| Compound | Space group | Case | Functional | Remark | Result | measured |
|---|---|---|---|---|---|---|
| InAl2NP2 | P3m1 | (11-20) surface, 5.6 Å film | DFT (PBE) | - | ionization energy 5.12 eV | - |
| triclinic GeN8Si4Zr | P1, No. 1 | - | DFT (PBE) | doubtful | hole mass (harmonic mean over directions) 1.545 m_e | - |
| lautite (AsCuS) | Pnma, No. 62 | (010) surface, 3.8-Å-thick slab | DFT-LDA | - | work function 5.09 eV | - |
| CuPt-ordered AsIn2Sb | R3m, No. 160 | (11-20) surface, 6.7-Å-thick slab | DFT (PBE) | - | electron affinity 4.32 eV | - |
| hexagonal NaPSn | P63mc, No. 186 | - | DFT (r2SCAN) | - | volume 25.6 Å³ per atom | - |
| trigonal Cd3Mg3S5Se | P3m1, No. 156 | neutral vacant sulfur site (site 3 of 5), 36-atom simulation cell, with respect to the elemental phases | DFT (PBEsol) | doubtful | formation energy 2.81 eV | - |
| trigonal C3Ge2Si4Sn | P3m1, No. 156 | - | DFT (r2SCAN) | - | density of states within about 0.4 eV of the Fermi level 0.115 states/eV per atom | - |
| tetragonal scheelite BiO4V | - | (001) surface, 8.7-Å-thick slab | DFT (PBEsol) | - | surface energy 0.46 J/m² | - |
| tetragonal CoFe2Ni | P4/mmm, No. 123 | (110) surface, 8.1-Å-thick slab | DFT-LDA | - | magnetic moment 1.94 μB per atom | - |
| CuO2Zn | - | film with its surfaces parallel to the (110) planes, ~8 Å thick ({110} of the parent tetragonal lattice), outermost Cu replaced by Mg | optB88-vdW | doubtful: the run may have ended in a false, metastable or unconverged electronic or spin state | work function 4.07 eV | - |
| beta-N4Sn3 | - | (0001) surface, 8.6-Å-thick slab | DFT (PBEsol) | - | ionization energy 5.78 eV | N4Sn3 (Fd-3m): ionisation energy = 5.9 eV (film) |
| MgO | - | film with its surfaces parallel to the (001) planes, thickness ~8 Å, Zn replacing the outermost Mg atoms | r2SCAN+rVV10 | - | computed smallest direct gap 3.229 eV | - |